Computed values

Crystal	Space group	Case	Theory	Remark	Result	experiment
reaction Mo((CH3)3CN)2(C2H5)Cl* → Mo((CH3)3CN)2Cl* + C2H5* on Mo(110)	-	-	RPBE//rev-vdW-DF2	a bond is so stretched that an adsorbate may be little more than its pieces; an earlier saddle may be higher	activation energy from the adsorbed reactant 0.33 eV	-
Pca2₁ HfO₂ with La on 12.5% and Nb on 12.5% of the cation sites	-	zero stress, single Hf₂₄La₄Nb₄O₆₄ SQS, homogeneous polarization switching via Pbcm, O ions crossing the cation planes	PBEsol	the same calculation in r2SCAN+rVV10 missed its lab check; real films switch at far lower fields	intrinsic Ec from the steepest slope of the path (forward) 14.6 MV/cm; homogeneous-switching coercive field from the path's steepest slope, backward 14.7 MV/cm	-
amorphous In₂O₃	-	O atom (bonded to 3 In; 3.95 Å from the defect) (the lower in coupling of 2 such) at interstitial H (charge +1; as a hydroxyl; nearest metals In at 2.6 Å, In at 2.6 Å, In at 2.7 Å, In at 3.1 Å and In at 3.3 Å)	LAK on r2SCAN geometries	such values missed their lab check; a learned potential made the glass; the sign means little, as η is near 1	nuclear quadrupole coupling constant C_Q of ¹⁷O -2.69 MHz	-
clean ruthenium (0001) surface	-	ordered monolayer of the alkyne C8H6 (R-C≡CH → RCC* + ½ H2, R = phenyl), 3.97 molecules/nm², 2 per cell	rev-vdW-DF2	not checked against measurements	reaction energy per molecule relative to the uncoated surface and gas-phase molecules (negative = favorable) -2.88 eV; reaction energy per unit area relative to the uncoated surface and gas-phase molecules (negative = favorable) -11.4 eV/nm²; work function of the bare surface 5.34 eV	-
diamond cubic Si	-	substitutional Ge impurity next to an interstitial Cr atom (Ge(Si)–Crᵢ), q = +1, S = 5/2, approximately C_2v symmetry	HSE06	-	summed spin population Σρ(Cr) 3.98 electrons; summed spin population Σρ(Ge) 0.05 electrons; summed spin population Σρ(Si) 0.97 electrons	-
amorphous SiO2 with 4.1 OH per nm²	-	reaction O-H* + HfCp2Cl2 → O-Hf(C5H5)2Cl* + HCl (HfCp2Cl2 = dichlorobis(cyclopentadienyl)hafnium), 1.45 nm² cell	r2SCAN+rVV10	one patch of a glass that a learned potential made; the slab has a lower form	Hf–O bond length of the newly formed bond in the product 1.97 Å	-
CH₂CHCHO on Rh(111)	-	-	r2SCAN+rVV10//rev-vdW-DF2	the same calculation in rev-vdW-DF2 missed its lab check; the slab's lower magnetic state isn't used	Ead (negative = bound) -2.55 eV; formation energy referenced to gas-phase CH₄, H₂O and H₂ 2.60 eV	-
Zn₅Rb₂Sb₄	Cmcm, no. 63	c > a > b	r²SCAN	without dispersion, so weakly bound layers or chains may lie too far apart	lattice constant a 12.415 Å; lattice parameter b 7.603 Å; lattice parameter c 12.475 Å	a = 12.398, b = 7.552, c = 12.451 Å (200 K, diffraction, on the paper's own axes)